First-principles data

r²SCAN predicts that a Si dopant on an Al site (Si(Al)) (site 1 of 3) in tohdite (HAl5O8) (1 in 10) (remark: doubtful) has a largest spin moment on one atom of 0.161 μB.
PW91 gives a neutral O vacancy defect (v(O)) in CuBiOTe [P4/nmm] (32-atom cell) a density of states within about 0.4 eV of the Fermi level of 0.147 states/eV per atom.
PET-OMat-S (machine-learned potential) predicts that ordered Hg0.5Mg0.5S [P4/mmm] has a volume of 20 Å³/atom.
GGA-PBE gives the InAu2Bi (11-20) surface [P-6m2] (4.4 Å film) a work function of 4.0 eV.
GGA-PBE predicts that N substituting for O (next to 3 Al and 1 Cu) in AgCuAl2O4 [P-6m2] (1 in 16) has a lattice constant a of 2.909 Å, a lattice constant c of 11.85 Å, a mean distance from the doped site to its 4 nearest neighbours of 1.904 Å and a change in volume per atom of 0.409 %.
GGA-PBE gives the TiNbC2 (11-20) surface [R-3m] (6.2 Å film) a work function of 3.9 eV.
GGA-PBEsol predicts that the RuPdNiSi6 (100) surface [I4mm] (7.8 Å film) (remark: doubtful: it includes the strain energy of another functional's geometry) has a surface energy of 1.4 J/m2.
GGA-PBE predicts that the (11-20) surface of TaNbN2 [P-6m2] (6.0 Å film) has a density of states within about 0.2 eV of the Fermi level of 0.591 states/eV per atom.
MACE-MPA-0 (machine-learned potential) gives a neutral Nb vacancy in TaNbCo4 [F-43m] (24-atom cell, from the pure elements) a defect formation energy of 2.8 eV.
LDA predicts that a S dopant on a P site (S(P)) (site 3 of 6) in Nb4CP3 [P3m1] (5.56% S) has a density of states within about 0.4 eV of the Fermi level of 0.445 states/eV per atom.
GGA-PBE predicts that a Cd dopant on a Mg site (Cd(Mg)) in wurtzite magnesium telluride (1 in 18) has a lattice constant a of 4.611 Å, a lattice constant c of 7.509 Å, a mean distance from the doped site to its 4 nearest neighbours of 2.866 Å and a change in volume per atom of 0.297 %.
HSE gives the germanium monosulfide (11-20) surface [R3m] (22.6 Å film) an ionization energy of 4.8 eV. Experiment gives GeS (orthorhombic (GeS-type, Pnma)) an ionisation energy of 5.7 eV (photoemission).
GGA-PBE gives Ta2NbGe3Si3 [C2] (remark: doubtful: it includes the strain energy of another functional's geometry) an energy of formation of -0.3 eV/atom.
r²SCAN+rVV10 gives the Pb2SnSe3 (100) surface [Immm] (10.7 Å film) (remark: doubtful: it includes the strain energy of another functional's geometry) a surface energy of 0.6 J/m2.
LDA gives ZrCuSiAs [P4/nmm] a density of states within about 0.4 eV of the Fermi level of 0.202 states/eV per atom.
GGA-PBE predicts that a C dopant on a N site (C(N)) (site 3 of 8) in YAl3N4 [Cm] (6.25% C) has a net spin moment of the cell of 1 μB and a largest spin moment on one atom of 0.207 μB.
GGA-PBE gives the chromium diantimonide (001) surface [Pnnm] (4.7 Å film) (remark: not the ground state) a work function of 3.9 eV.
HSE03 gives an I dopant on a Te site (I(Te)) in a sheet of BiSbSe2Te (25% I) a computed widest gap near the Fermi level of 0.909 eV and a computed gap between filled and empty levels of 0.000 eV.
rVV10 gives a free-standing 2D crystal of α-tin selenide [Pnma] (3 layers) an ionization energy of 4.6 eV. Experimentally, SnSe (orthorhombic (GeS-type, Pnma)) has an ionisation energy of 4.92 eV ((100) face, XPS secondary cut-off).
r²SCAN predicts that a neutral C self-interstitial (C(i)) in rock-salt tantalum carbide [Fm-3m] (32-atom cell) has a largest shift of a host atom of 0.347 Å.
PET-OMat-S (machine-learned potential) predicts that Li3SbSe3 [R-3] has an energy of formation of -0.9 eV/atom.
GGA-PBE gives the ordered Mg0.5Zn0.5O (110) surface [P4/mmm] (8.5 Å film) (remark: doubtful: it includes the strain energy of another functional's geometry) a surface energy of 0.6 J/m2.
MACE-MPA-0 (machine-learned potential) gives the MgLuLi2 (110) surface [Fm-3m] (10.0 Å film) a surface energy of 0.7 J/m2.
LDA gives the hexagonal close-packed rhenium (11-20) surface (9.7 Å film) (remark: doubtful: it includes the strain energy of another functional's geometry) a surface energy of 3.6 J/m2.
LDA gives the (11-20) surface of In2PAs [R-3m] (9.8 Å film) a density of states within about 0.2 eV of the Fermi level of 0.557 states/eV per atom.
GGA-PBEsol gives the β-cobalt (110) surface (11.0 Å film) a density of states within about 0.2 eV of the Fermi level of 1.185 states/eV per atom, a spin polarisation near the Fermi level of -71.53 % and a largest spin moment on one atom of 1.821 μB.
PET-OMat-S (machine-learned potential) predicts that HgPbS2 [P4/mmm] has a volume of 24 Å³/atom.
PW91 gives ZrSnGeSi3N8 [Pm] a computed band gap of 1.8 eV.
LAK predicts that the Cu4OS (110) surface [P-43m] (9.6 Å film) has an electron affinity of 5.0 eV.
LDA gives ordered Sn0.25Ge0.75 [P3m1] a volume of 26 Å³/atom.
WC gives ordered CdS0.5Se0.5 [P4/mmm] (remark: doubtful) a density of states within about 0.4 eV of the Fermi level of 0.136 states/eV per atom.
GGA-PBE gives ordered TaW0.5Mo0.5N2 [P-6m2] a density of states within about 0.4 eV of the Fermi level of 0.318 states/eV per atom.